Computed values

Crystal; Symmetry; measured; Theory; Result
Pd₃Sn; P6₃/mmc, No. 194; Pd3Sn (Pm-3m): volume = 15.61 Å³/atom (diffraction); DFT-PBEsol; cell volume per atom 15.7 A^3/atom
ScInTe₂; R3̄m, No. 166; -; vdW-DF; heat of formation -0.97 eV/atom
ordered Al₂Sn₀.₅Si₀.₅S; I4̄, No. 82; -; DFT-PBEsol; heat of formation -0.29 eV/atom
In₄GaN₂As₃; Cm, No. 8; -; DFT-HSE06; calculated VBM–CBM gap 0.00 eV